{"formula": "trigonal Ge3Si5", "sg": "P3m1", "xc": "GW (G0W0 from PBE)", "theoretical VBM–CBM gap [eV]": 0.67}
{"formula": "2H-molybdenum ditelluride", "sg": "P63/mmc", "case": "at 1.5 GPa", "xc": "DFT-PBEsol", "theoretical VBM–CBM gap [eV]": 0.58, "expt.": "MoTe2 (P63/mmc) at ambient pressure: band gap 1.0 eV (indirect, bulk)"}
{"formula": "Sb2Se3", "sg": "Pnma", "xc": "DFT (LDA)", "theoretical VBM–CBM gap [eV]": 0.75, "expt.": "band gap 1.2 eV (orthorhombic, 0 K, approximate)"}
{"formula": "rhombohedral chromium triiodide", "xc": "DFT (LDA)", "theoretical VBM–CBM gap [eV]": 0.81, "expt.": "CrI3 (R-3): optical gap 1.51 eV (film, 2 layers, 10 K, transmission absorption spectroscopy)"}